Calculated properties

Within DFT-PBEsol, KPdF3 in Pm-3m is found to have a calculated band gap of 0.00 eV.
Cu2FeSnSe4 in I-42m was studied in r2SCAN+rVV10, where its largest spin moment on one atom equals 3.278 μB.
Pb2SbAsTe5 in P3m1 was studied in rev-vdW-DF2, where its energy of formation equals -0.19 eV/atom.
zinc-blende SiGe in F-43m was studied in DFT (LDA), where its shear modulus (Hill average) equals 57.25 GPa, its Young's modulus (Hill average) equals 139.2 GPa and its energy relative to the R-3m structure equals 0.76 meV/atom.
GeGa4Te7 in P-3m1 was studied in rev-vdW-DF2, where its volume equals 26.9 Å³/atom.
Within PET-MAD-S 1.6 (machine-learned potential), HfTi2C3 in C2/m is found to have a bulk modulus of 226 GPa.
Within rev-vdW-DF2, FeOCl in P2/c (remark: doubtful: the gap is so narrow that the bands may be crossed or inverted) is found to have a calculated band gap of 0.10 eV. Experiment gives FeOCl (Pmmn) a band gap of 1.9 eV.
Within rSCAN, zinc-blende Si0.5Sn0.5 is found to have a hole mass (harmonic mean over directions) of 0.106 m_e.
LiZnF3 in Cmcm (at 8 GPa) was studied in GLLB-SC, where its calculated smallest direct gap equals 8.343 eV.
Zr2CoNiIn in Cmmm was studied in PET-OMat-S (machine-learned potential), where its shear modulus (Hill average) equals 54.44 GPa and its Young's modulus (Hill average) equals 143.0 GPa.
Tl5Te3 in I4/mcm (-2% biaxial strain in the (100) plane) was studied in PET-OMat-S (machine-learned potential), where its volume equals 32.8 Å³/atom. When unstrained Tl5Te3 (I4/mcm) is measured, the volume is 31.44 Å³/atom (diffraction).
Within DFT (LDA), BaSrTi2O6 in P4/mmm (+1.5% biaxial strain in the (001) plane, other dimensions held) (remark: doubtful) is found to have a hole mass (harmonic mean over directions) of 1.101 m_e.